DFT results

MS-B86bl predicts that scheelite-type ScVO4 (I41/a) (-0.75% biaxial strain in the (001) plane) has a cell volume per atom of 10.7 A^3/atom. Measurements on unstrained ScVO4 (I41/amd) find a volume of 11.79 Å³/atom (296 K, diffraction). PET-OMat-S+D3(BJ) (machine-learned potential) predicts that Ba2LaRuO6 (R-3) (-1% uniaxial strain along [0001]) (remark: not the ground state) has a cell volume per atom of 15.7 A^3/atom. Experimentally, unstrained Ba2LaRuO6 (P-1) has a volume of 15.59 Å³/atom (diffraction). HSE06 hybrid DFT predicts that Y₄RuCo (I422, #97) has a cell volume per atom of 23.9 A^3/atom. HSE06 hybrid DFT gives Ti₄NbC₄ (I4/m, #87) a cell volume per atom of 11.3 A^3/atom.